{"compound": "wurtzite gallium nitride", "space_group": "No. 186", "system": "(10-10) surface, thickness t = 8.4 Å", "lab value": "electron affinity = 4.06 eV ((10-10) face, scanning tunnelling spectroscopy in vacuum)", "method": "DFT-LDA", "electron affinity [eV]": 4.48}
{"compound": "HfSSe", "system": "nanosheet", "method": "DFT (PBEsol)", "electron affinity [eV]": 5.23}